When SrMgZn (P4/nmm, No. 129) is calculated with r2SCAN+D4, the density of states within about 0.2 eV of the Fermi level is 0.647 states/eV per atom.
When ZnTa3B8 (P6/mmm) is calculated with GGA-PBEsol, the volume is 9.1 Å³ per atom.
When In2Ga2PSb3 (P3m1, No. 156) (-0.8% uniaxial strain along [0001]) is calculated with HSE, the volume is 29.6 Å³ per atom.
We ran WC on ScGaAl2N4 (P-42m, No. 111) and found that its lowest optical phonon at the zone centre (negative if imaginary) is 205.7 cm⁻¹.
We ran LDA on SbRh3 (Pm-3m, No. 221) and found that its volume is 14.6 Å³ per atom.
We ran PET-MAD-S 1.6 (machine-learned potential) on MgZn3SeTe3 (R3m, No. 160) (remark: without LO-TO splitting) and found that its highest zone-center phonon is 286 cm⁻¹.
We ran GGA-PBEsol on LaAuCo2 (R3m) and found that its volume is 18.7 Å³ per atom.
We ran vdW-DF3-opt1 on WPd4 (I4/m, No. 87) (on the lattice of WNi4) and found that its density of states within about 0.2 eV of the Fermi level is 0.565 states/eV per atom.
When ScAuGe (F-43m, No. 216) (+1.6% uniaxial strain along [111]) is calculated with r²SCAN, the volume is 20.4 Å³ per atom. Experimentally, unstrained ScAuGe (P63mc) has a volume of 18.34 Å³/atom (diffraction).
We ran r²SCAN on CaY2TiO6 (R3, No. 146) (on the lattice of CaIn2TiO6) and found that its static dielectric constant is 15.9.
We ran r2SCAN+D3(BJ)-ATM on Sr6Te2S3Se (C2, No. 5) and found that its volume is 31.0 Å³ per atom.
We ran PET-OMAD-S (machine-learned potential) on Ca2Cu2BiAs (P-6m2, No. 187) and found that its volume is 21.8 Å³ per atom.
When GaAlS3 (Cc, No. 9) (+1.5% uniaxial strain along [001]) is calculated with PET-OMat-S (machine-learned potential), the volume is 22.9 Å³ per atom.
When Pb3SnSe2Te2 (R3m, No. 160) is calculated with GGA-PBEsol, the volume is 30.2 Å³ per atom.
When AlTiPt6 (P4/mmm) is calculated with GGA-PBEsol (remark: without LO-TO splitting), the highest zone-center phonon is 275 cm⁻¹.
We ran optB86b-vdW on TaWNi (Ima2, No. 46) and found that its volume is 14.7 Å³ per atom.
When SrCa2NAs (P4/mmm, No. 123) (on the lattice of SrCa2NSb) is calculated with DD-r2SCANH, the theoretical band gap is 1.32 eV.
When TiSiO4 (I-4, No. 82) is calculated with HSE06+BSE, the binding energy of the lowest direct exciton is 2.287 eV, the energy of the lowest bright exciton is 4.101 eV and the refractive index at 589 nm with excitons is 1.689.
When NiAs-type ScTe (P63/mmc) (+1% biaxial strain in the (11-20) plane) is calculated with r²SCAN, the lattice constant a is 4.158 Å, the lattice constant c is 6.992 Å, the density is 5.526 g/cm³, the mean distance to the nearest neighbour is 2.957 Å, the shortest distance from Sc to its first shell of neighbours is 2.957 Å and the longest distance from Sc to its first shell of neighbours is 2.968 Å. Experimentally, unstrained ScTe (NiAs type, P63/mmc) has a = 4.12, c = 6.748 Å (298 K). Experimentally, unstrained ScTe (hexagonal, P63/mmc) has a density of 5.65 g/cm³ (298 K).
We ran GGA-PBEsol on Cs2SnHgCl6 (R-3) (on the lattice of Cs2SnHgBr6) (remark: doubtful; without LO-TO splitting) and found that its highest zone-center phonon is 174 cm⁻¹.
When CuC2N3 (Cmcm, No. 63) is calculated with r2SCAN+D3(BJ) (remark: without LO-TO splitting), the highest zone-center phonon is 2404 cm⁻¹. Experimentally, it has a highest zone-centre phonon of 2294 cm⁻¹ (powder, Raman and infrared spectroscopy).
When GaAlB2N4 (Cm, No. 8) is calculated with TPSSh, the theoretical smallest direct gap is 4.878 eV.
When Li2Cd2PSb (R3m, No. 160) is calculated with r²SCAN, the theoretical band gap is 0.16 eV.
We ran GGA-PBEsol on Rb2CsTeH (P4/mmm, No. 123) and found that its volume is 35.7 Å³ per atom.
We ran GGA-PBEsol on LaScIn2O6 (R-3, No. 148) and found that its electron effective mass is 0.40 electron masses.
When Ag2GeO3 (Cc) is calculated with r²SCAN (remark: doubtful), the hole mass (harmonic mean over directions) is 3.110 m_e.
We ran HSE on Cs2PtCl2Br2 (Pmm2, No. 25) and found that its bulk modulus is 9 GPa.
We ran LDA on In2Ga5AlP8 (P3m1) (remark: doubtful: it includes the strain energy of another functional's geometry) and found that its formation energy is -0.34 eV per atom.
We ran GGA-PBEsol on La2SnN (R-3m, No. 166) and found that its resistivity times mean free path, ρλ (in the basal plane) is 17.48 10⁻¹⁶ Ω m², its Poisson's ratio (Hill average) is 0.314, its longitudinal speed of sound in a polycrystal is 4.114 km/s, its transverse speed of sound in a polycrystal is 2.142 km/s and its elastic Debye temperature is 246.1 K.
We ran MACE-MPA-0 (machine-learned potential) on ZrIr2In (P4/mmm, No. 123) and found that its elastic constant C44 is 82.18 GPa, its Poisson's ratio (Hill average) is 0.325, its longitudinal speed of sound in a polycrystal is 4.606 km/s, its transverse speed of sound in a polycrystal is 2.346 km/s and its elastic Debye temperature is 302.6 K.
When Lu2PdAg (P4/mmm) is calculated with WC+SOC, the density of states within about 0.2 eV of the Fermi level is 0.637 states/eV per atom.
When Hg2SiS4 (I-4, No. 82) is calculated with GGA-PBEsol, the bulk modulus is 36 GPa.